Calculated properties

Crystal; Symmetry; Case; Theory; Remark; Volume [Å³ per atom]; lab value
HfZrO4; P21/m; -0.8% biaxial strain in the (001) plane; PBEsol; -; 10.8; -
Mg4TiSiO8; P3m1; -; PBEsol; -; 10.9; -
PtCu2Al3; P4/mmm; -; EAM (force field); -; 14.8; -
GaBSb2; P-4m2; -; LDA; -; 22.1; -
AlBN2; Imm2; +0.8% strain applied along the [010] axis; PET-MAD-S 1.6+D3(BJ) (machine-learned potential); -; 10.0; -
Cs-I; -; -; MACE-MPA-0 (machine-learned potential); -; 138.7; volume = 110.45 Å³/atom (5 K, diffraction)
ScBa2BiO6; P4/mmm; (001)-plane biaxial strain: +4.5%; PBE; -; 16.7; -
Al3AsSb2; P3m1; -; r²SCAN+D3(BJ)-ATM; -; 26.9; -
TaRuN2; P-6; -; rev-vdW-DF2; -; 11.1; -
YSc2In2N5; R3m; -0.75% strain applied along the [1-100] axis; SevenNet-l3i5+D3(BJ) (machine-learned potential); -; 12.5; -
Rh2O3(II)-type Al2O3; -; -; LDA; -; 8.1; Al2O3 (R-3c): volume = 8.47 Å³/atom (diffraction)
CdAs2O6; P-31m; (0001)-plane biaxial strain: +3%; PET-OMAD-S (machine-learned potential); -; 11.7; unstrained CdAs2O6 (P-31m): volume = 10.91 Å³/atom (293 K, diffraction)
InFeNP; Pmm2; +3% biaxial strain in the (001) plane; PBEsol; -; 15.5; -
In7GaAs6Sb2; Pm; (100)-plane biaxial strain: -0.8%; PET-OMat-S (machine-learned potential); -; 30.2; -
wurtzite AlSb; -; -; PBEsol; doubtful; 29.3; AlSb (F-43m): volume = 28.86 Å³/atom (diffraction)
B2 TiRu; Pm-3m; -; r2SCAN; -; 14.5; volume = 14.47 Å³/atom (diffraction)
BaSrTi2O6; Pmm2; -; SCAN; -; 12.4; -
cuprite Cu2O; -; (111)-plane biaxial strain: +2%; rigid-ion Morse (force field); -; 13.1; unstrained Cu2O (Pn-3m): volume = 12.97 Å³/atom (diffraction)
Mn2AlB2 MAB phase; Cmmm; -1.2% uniaxial strain along [100]; CHGNet 0.3.0 (machine-learned potential); -; 9.2; unstrained Mn2AlB2 (Cmmm): volume = 9.35 Å³/atom (diffraction)
rutile-type WO2; -; -; PBE; -; 11.3; WO2 (P21/c): volume = 11.09 Å³/atom (diffraction)
rhombohedral Bi; R-3m; at 6 GPa; PBE; -; 32.2; Bi (R-3m) at ambient pressure: volume = 35.38 Å³/atom (diffraction)
HgZnAsI; P3m1; -; PBE+D3(BJ); -; 29.3; -
double perovskite Sr2CaWO6; P21/c; -; PBEsol; -; 13.8; volume = 13.84 Å³/atom (293 K, diffraction)
Ba2TiSnO6; P4/mmm; -; MACE-MPA-0 (machine-learned potential); -; 13.8; -
CuAl3; Pm-3m; -; r2SCAN; -; 14.7; -
Pb4Zn2SeTe5; Pm; -0.5% strain applied along the [100] axis; PBE; -; 34.5; -
ZrNiAl; P-62m; (0001)-plane biaxial strain: -4.5%; PET-MAD-S 1.6 (machine-learned potential); -; 15.8; -
CSiO4; F-43m; -; LDA; -; 13.1; -
α-LiAlO2; -; -; MACE-MPA-0 (machine-learned potential); -; 8.3; LiAlO2 (P41212): volume = 10.52 Å³/atom (diffraction)
CuZnSe2; R3m; (0001)-plane biaxial strain: +2%; r2SCAN; -; 21.9; -
Ca2MgPdCu; Imm2; -; PBEsol; -; 22.1; -
LiIn; Pm-3m; -; revPBE; -; 20.5; LiIn (Fd-3m): volume = 19.53 Å³/atom (diffraction)